DFT results

At the r2SCAN+rVV10 level, NbCu2TlS4 [Pbcm] shows a volume of 23 Å³ per atom. According to DFT (r2SCAN), Th2Na3CsF12 [P-3] has a volume of 15 Å³ per atom. At the r2SCAN+U level, MnZnMg6O8 [P4/mmm] shows a volume of 10 Å³ per atom. According to hybrid DFT (HSE06), ZrCaLi2O4 [I-4m2] has a volume of 12 Å³ per atom. At the DFT (r2SCAN) level, rock-salt YSb [Fm-3m] shows a volume of 30 Å³ per atom. As measured, it has a volume of 29.28 Å³/atom (diffraction). At the r2SCAN+rVV10 level, Bi2Ni3S2 [Pmm2] shows a volume of 19 Å³ per atom. In the lab, Bi2Ni3S2 (C2/m) shows a volume of 18.28 Å³/atom (diffraction). At the DFT (r2SCAN) level, Ir3Cr [P63/mmc] shows a volume of 14 Å³ per atom. At the DFT (r2SCAN) level, Ni2KTeS [I4mm] shows a volume of 21 Å³ per atom.